Ti2N2FBr in Pmm2 by PBE+D3(BJ) → density 4.158 g/cm³, mean distance to the nearest neighbour 2.103 Å, lattice constant a 3.186 Å, lattice constant b 3.939 Å, lattice constant c 7.086 Å, mean distance from the F site to its 2 nearest neighbours 2.076 Å
zinc-blende boron phosphide, +3% biaxial strain in the (001) plane by MACE-MPA-0 (machine-learned potential) (remark: without LO-TO splitting) → top optical phonon 486 cm⁻¹ [experiment: unstrained BP (zinc blende, F-43m): highest zone-centre phonon = 794 cm⁻¹ (300 K, Raman scattering)]
orthorhombic MnInAl in Fmmm, -0.8% biaxial strain in the (010) plane by DFT-PBEsol → lattice constant a 5.487 Å, lattice constant b 8.435 Å, lattice constant c 9.072 Å, density 6.225 g/cm³, mean distance to the nearest neighbour 2.565 Å, shortest distance from In to its first shell of neighbours 2.659 Å
SiC7 in P-43m, +1.6% biaxial strain in the (001) plane by MEAM (force field) → volume 6 Å³ per atom